SrPbTi2O6 in P4/mmm, +1.5% biaxial strain in the (001) plane by PBE (remark: doubtful) -> hole eff. mass (directional harmonic avg.) 1.690 mₑ
CdZnSSe in Pmm2, #25, biaxially strained by +2% in the (010) plane, cell otherwise fixed by LDA -> theoretical E_g 0.92 eV [experimental value: Cd0.5Zn0.5S0.5Se0.5 (wurtzite, P63mc): band gap = 2.43 eV (film, 300 K, optical transmission)]
La₂LuAl₃O₉ in Cmmm, #65, at 1.5 GPa by LAK -> conduction-band effective mass 0.53 mₑ
willemite-II Si₃N₄, -2% equibiaxial strain in (001) by SCAN -> theoretical E_g 4.64 eV [experimental value: unstrained Si3N4 (amorphous): band gap = 5.0 eV (stoichiometric)]